{"compound": "ZnAu2F8", "space_group": "P2_1/c", "system": "mercury at the zinc position, substituted fraction x = 1/4", "method": "DFT-HSE06", "calculated widest gap near the Fermi level [eV]": 3.971, "calculated gap between filled and empty levels [eV]": 3.971}
{"compound": "CdHg3Zn4S8", "space_group": "P3m1", "system": "neutral S vacancy (site 6 of 8), 48-atom cell", "method": "DFT-HSE06", "calculated widest gap near the Fermi level [eV]": 1.224, "calculated gap between filled and empty levels [eV]": 1.224}
{"compound": "Sr2NbN3", "space_group": "C2/c", "system": "phosphorus at the nitrogen position (site 3 of 4), substituted fraction x = 1/12", "method": "DSH", "calculated widest gap near the Fermi level [eV]": 3.373, "calculated gap between filled and empty levels [eV]": 3.373}
{"compound": "chalcopyrite ZnGeAs2", "space_group": "I-42d", "system": "Br substituting for As, 1 in 16", "method": "GW (G0W0@HSE06)", "calculated widest gap near the Fermi level [eV]": 0.903, "calculated gap between filled and empty levels [eV]": 0.903, "observed": "undoped ZnGeAs2 (chalcopyrite, I-42d): band gap = 1.15 eV (300 K)"}
{"compound": "Ca4Sb2S", "space_group": "I-42d", "method": "DFT-PBEsol", "calculated widest gap near the Fermi level [eV]": 1.028, "calculated gap between filled and empty levels [eV]": 1.028}
{"compound": "Ba2ZnO3", "space_group": "C2/c", "method": "rMGGAC", "calculated widest gap near the Fermi level [eV]": 3.693, "calculated gap between filled and empty levels [eV]": 3.693}
{"compound": "AcZn2PN4", "space_group": "I-42m", "system": "neutral interstitial helium atom, calculated in a cell of 32 atoms", "method": "DFT-HSE06", "calculated widest gap near the Fermi level [eV]": 2.794, "calculated gap between filled and empty levels [eV]": 2.794}
{"compound": "Cd4ZnSTe4", "space_group": "Cm", "method": "DFT-PBEsol", "calculated widest gap near the Fermi level [eV]": 0.299, "calculated gap between filled and empty levels [eV]": 0.299}
{"compound": "beta-tellurium(VI) oxide", "system": "palladium at the tellurium position, substituted fraction x = 1/8", "method": "r2SCAN+SOC", "calculated widest gap near the Fermi level [eV]": 1.312, "calculated gap between filled and empty levels [eV]": 0.000, "observed": "undoped TeO3 (VF3-type rhombohedral (phase I, beta-TeO3), R-3c): band gap = 3.25 eV (powder)"}
{"compound": "Hf2TiVO8", "space_group": "Pmmm", "system": "neutral oxygen vacancy (next to 1 Hf and 2 Ti), calculated in a cell of 36 atoms", "method": "DFT-HSE06", "remark": "doubtful: the moment doesn't fit the electron count, so bands are partly filled on this k-mesh", "calculated widest gap near the Fermi level [eV]": 0.899, "calculated gap between filled and empty levels [eV]": 0.000, "net spin moment of the cell [μB]": 4.333, "largest spin moment on one atom [μB]": 1.504}
{"compound": "Tl4Br3At", "space_group": "Cmmm", "system": "indium at the thallium position (next to 2 At and 4 Br), substituted fraction x = 1/16", "method": "DFT-HSE06", "calculated widest gap near the Fermi level [eV]": 2.304, "calculated gap between filled and empty levels [eV]": 2.304}
{"compound": "K2TlGaF6", "space_group": "R-3", "system": "Se substituting for F, 1 in 18", "method": "TPSSh", "calculated widest gap near the Fermi level [eV]": 3.213, "calculated gap between filled and empty levels [eV]": 1.030, "net spin moment of the cell [μB]": 1, "largest spin moment on one atom [μB]": 0.410}
{"compound": "1T-stannic sulfide", "system": "tellurium at the sulfur position, substituted fraction x = 1/18", "method": "HSE06+D3(BJ)", "calculated widest gap near the Fermi level [eV]": 1.820, "calculated gap between filled and empty levels [eV]": 1.820, "observed": "SnS2 (P-3m1): band gap = 2.21 eV (single crystal, grown by chemical vapor transport)"}
{"compound": "TiGeO4", "space_group": "Pmmm", "method": "DFT (LDA)", "calculated widest gap near the Fermi level [eV]": 1.333, "calculated gap between filled and empty levels [eV]": 1.333}
{"compound": "clinoenstatite-type magnesium metagermanate", "system": "lead at the magnesium position (site 1 of 2), x_Pb = 25%", "method": "DFT-HSE06", "calculated widest gap near the Fermi level [eV]": 3.734, "calculated gap between filled and empty levels [eV]": 3.734, "observed": "undoped MgGeO3 (Pbca): optical gap = 5.68 eV (polycrystal, 295 K, diffuse reflectance)"}
{"compound": "LiTl2SbCl6", "space_group": "C2/m", "system": "neutral Tl vacancy, 30-atom cell", "method": "DFT-HSE06", "calculated widest gap near the Fermi level [eV]": 2.516, "calculated gap between filled and empty levels [eV]": 0.850, "net spin moment of the cell [μB]": 1, "largest spin moment on one atom [μB]": 0.213}